At the DD-r2SCANH level, H5NBr2 (Imm2) (at 2 GPa) (remark: doubtful: the step to a band edge, which was taken from another method's bands, may not hold here) shows a calculated bandgap energy of 7.5 eV.

According to r2SCAN+D3(BJ), Bi2OS2 (P4/nmm, No. 129) (+3% biaxial strain in the (001) plane, other dimensions held) has a calculated bandgap energy of 1.2 eV. Measurements on unstrained Bi2OS2 (tetragonal layered, CeOBiS2 type, P4/nmm) find a band gap of 0.99 eV (powder, diffuse reflectance).

According to HISS+SOC, Si3Al5 (Cmmm, No. 65) (on the lattice of Ga3Al5) (remark: doubtful: it relaxed to a cell whose proportions differ from the given one's by over 8%) has a calculated bandgap energy of 0.0 eV.

According to GGA-PBEsol, La3YO8 (Cm, No. 8) has a calculated bandgap energy of 3.4 eV.